Simulation summary

Compound	Symmetry	System	measured	Theory	Result
rhombohedral BiIn4Au2	R-3m	-	-	r²SCAN	spin polarisation of the current, negative for the minority spin 0.00 %; lowest plasma frequency of any direction 6.12 eV; highest plasma frequency of any direction 6.78 eV; resistivity times mean free path 13.2 10⁻¹⁶ Ω m²; resistivity times mean free path, along the best axis 11.6 10⁻¹⁶ Ω m²; resistivity times mean free path, along the worst axis 14.2 10⁻¹⁶ Ω m²
trigonal Al35Si2Sb35	P31m	-	-	r²SCAN+rVV10	density 4.19 g/cm³; energy above competing phases 32 meV/atom; cohesive energy 3.51 eV/atom; states at Fermi level 0.07 per eV per atom
trigonal Y2NF2	P-3m1	-	-	r²SCAN+D4	energy of formation -3.13 eV/atom
rhombohedral N3H12Pb3BiTe4F4	R3m	-	-	optB86b-vdW	energy of formation -0.81 eV/atom
cubic Pt4Mg4GeSb3	P-43m	-	-	r²SCAN+rVV10	net moment 0.00 μB/atom
orthorhombic HgGe6SiSbAs	Imm2	-	-	Meep, on r²SCAN	wire-grid extinction ratio at 365 nm 49.8 dB; wire-grid transmittance at 365 nm 59 %
Cs3SbTe4	Pnma	temperature: 300	-	r²SCAN+rVV10	lattice thermal conductivity in its best direction at 300 K by the Boltzmann equation in r2SCAN 0.28 W/(m K); mean lattice thermal conductivity with one isotope of each element at 300 K by the Boltzmann equation in r2SCAN 0.24 W/(m K); share of the heat-carrying phonons' scattering that is by four-phonon collisions at 300 K by the Boltzmann equation in r2SCAN 21.1 %; free path beyond which half of the heat is carried at 300 K by the Boltzmann equation in r2SCAN 7.3 nm; lattice thermal conductivity along a at 300 K by the Boltzmann equation in r2SCAN 0.23 W/(m K); lattice thermal conductivity along b at 300 K by the Boltzmann equation in r2SCAN 0.28 W/(m K)
orthorhombic CoTaSi	Pnma	-	-	r²SCAN	theoretical band gap 0.00 eV
monoclinic GaInSe3	C2/m	-	-	r²SCAN+rVV10	energy of formation -0.64 eV/atom
rhombohedral AlCr4	R-3m	(01-15) surface	-	r²SCAN	surface energy 2.43 J/m2
monoclinic Ta2Zr3O11	C2	-	-	r²SCAN	volume 14.2 Å³/atom
hexagonal GaYO3	P63cm	-	-	r²SCAN	lattice thermal conductivity in its best direction at 300 K by the Boltzmann equation in r2SCAN 14.72 W/(m K)
trigonal Sc6N7	P-3m1	-	-	r²SCAN	largest atomic moment 0.21 μB; magnetisation 0.00 T; size of the spin polarisation at Fermi level 0.00 %; lead of parallel spins over the best other order -4 meV per magnetic atom
tetragonal Ga2AgLiTe4	I-42m	-	-	HSE	theoretical band gap 1.14 eV
orthorhombic Pt2CuNaO6	Cmmm	-	-	r²SCAN+U	density 8.43 g/cm³; energy above competing phases -9 meV/atom; states at Fermi level 0.22 per eV per atom
tetragonal NbZrMnK5O5F6	P-421m	-	-	PBEsol+U, of the electrons alone, at long wavelengths	birefringence 0.242; refractive index 1.772
trigonal Ba3Ti3O12B2	P31m	(10-10) surface	-	r²SCAN	ionization energy 5.67 eV
CsBiSc2O6	R-3	-	-	r²SCAN	energy of formation -2.48 eV/atom
PbAl2Te4	I422	-	-	r²SCAN+rVV10	density 5.72 g/cm³; energy above competing phases 33 meV/atom; cohesive energy 3.44 eV/atom
YTiTaO6	P2/m	-	-	r²SCANh	electronic permittivity 4.36; lowest optical vibration at Γ -24 cm⁻¹; highest vibration at Γ, with the longitudinal shift 790 cm⁻¹
TiV2O7	Cc	-	-	r²SCAN+U+rVV10	energy of formation -2.57 eV/atom
cubic SbI4	P-43m	(110) surface	-	r²SCAN+rVV10	work function 5.74 eV
trigonal V2Be2ZnO8	P-3	-	-	r²SCAN	shear modulus 48 GPa; Young's modulus 129 GPa
orthorhombic CuCaO2	Cmmm	-	CuCaO2 (P4/mmm): bulk modulus = 96 GPa	r²SCAN+U	bulk modulus 127 GPa
orthorhombic Cd3Tl2Te4	Pnma	-	-	r²SCAN+rVV10	bulk modulus 27 GPa
Ta3B4	Immm	(150) surface	-	r²SCAN	surface energy 2.90 J/m2
rhombohedral Lu3Tm5O12	R-3	-	-	r²SCAN	bulk modulus 165 GPa
orthorhombic Ac2Po3S2	Cmcm	-	-	r²SCAN	net moment 0.00 μB/atom
orthorhombic SnGa2Be2O7	Cmc21	-	-	r²SCAN	shear modulus 72 GPa; Young's modulus 190 GPa
tetragonal V6ZnMg8O24	I-4	temperature: 300	-	HSE	lattice thermal conductivity along c at 300 K by the Boltzmann equation in HSE06 1.89 W/(m K)
monoclinic UAgS3	C2/m	-	-	r²SCAN	largest atomic moment 1.27 μB; magnetisation 0.00 T; lead of parallel spins over the best other order -10 meV per magnetic atom
rhombohedral Sn3Rh2S3	R-3	-	-	HSE	theoretical least direct gap 1.10 eV